Computed values

Crystal & Symmetry & Case & Method & Theoretical band gap [eV] & measured \\
\hline
trigonal lithium yttrium copper phosphide LiYCu$_{2}$P$_{2}$ & P$\bar{3}$m1, #164 & - & HSE06 & 0.00 & - \\
rock-salt ZnS & Fm$\bar{3}$m, #225 & - & HSE12s & 0.88 & ZnS (phase not stated): band gap 3.68 eV (300 K) \\
orthorhombic intermetallic Nb$_{5}$V$_{5}$Pd$_{2}$ & Pmmm, #47 & SL with (m, n) = (1, 1) & WC & 0.00 & - \\
tetragonal intermetallic MnPtNi$_{6}$ & P4/mmm, #123 & SL with (m, n) = (1, 1) & PBEsol & 0.00 & - \\
cubic intermetallic W$_{6}$SnPb & Pm$\bar{3}$, #200 & SL with (m, n) = (1, 1) & r²SCAN & 0.00 & - \\
Ca2In2S5 & - & sheet, two layers, parallel, S over In & GW (G0W0@r²SCAN) & 2.35 & - \\
tetragonal intermetallic MoCo$_{3}$Pt$_{4}$ & I4/mmm, #139 & - & PBEsol & 0.00 & - \\
hexagonal intermetallic Fe$_{6}$RuIr & P$\bar{6}$m2, #187 & SL with (m, n) = (1, 1) & WC & 0.00 & - \\
tetragonal yttrium germanide YGe$_{2}$ & I4$_{1}$/amd, #141 & - & HSE06 & 0.00 & band gap 0 eV (Cc (tetragonal), a metal, no gap) \\
tetragonal manganese nickel sulfide MnNiS$_{2}$ & P$\bar{4}$m2, #115 & - & HSE06 & 0.00 & - \\
tetragonal intermetallic Sc$_{3}$Ru$_{2}$Fe & P4/mmm, #123 & - & HISS & 0.00 & - \\
trigonal Ga$_{2}$AlInSe$_{2}$S$_{2}$ & P3m1, #156 & SL with (m, n) = (2, 2) & r²SCANh & 1.94 & - \\
MoRh & P4/mmm & - & M11-L & 0.00 & MoRh (phase not stated): band gap 0 eV (a metal, no gap) \\
cubic BaZrO$_{3}$ & - & - & MS-PBEl & 3.51 & band gap 5.3 eV (cubic perovskite) \\
trigonal Ni$_{4}$BC & P$\bar{3}$m1, #164 & SL with (m, n) = (2, 2) & HSE06 & 0.00 & - \\
TiW2Mn & P4/nmm & - & PBEsol+DMFT & 0.00 & - \\
Sc6SiGeS4 & Pmmm & 1 + 1 superlattice & HSE06 & 0.00 & - \\
tetragonal barium copper oxide BaCu$_{2}$O$_{2}$ & I4$_{1}$/amd, #141 & - & HSE06 & 2.69 & - \\
monoclinic potassium zirconium oxide KZrO$_{3}$ & C2/m, #12 & - & B3PW91 & 5.18 & - \\
tetragonal Ca$_{2}$MoSeO$_{8}$ & I$\bar{4}$, #82 & SL with (m, n) = (1, 1) & HSE06 & 5.54 & - \\
rhombohedral cadmium zinc sulfide CdZnS$_{2}$ & R3m, #160 & - & mBJ & 2.86 & - \\
CdHgSe2 & P-4m2 & 2 + 2 superlattice & HSE06 & 0.31 & - \\
SnAsSe$_{3}$ & - & sheet & HSE06+D3(BJ) & 0.00 & - \\
delafossite AgAlO$_{2}$ & R$\bar{3}$m, #166 & - & HSE06 & 2.84 & band gap 3.2 eV (3-layer polytype, powder, diffuse reflectance) \\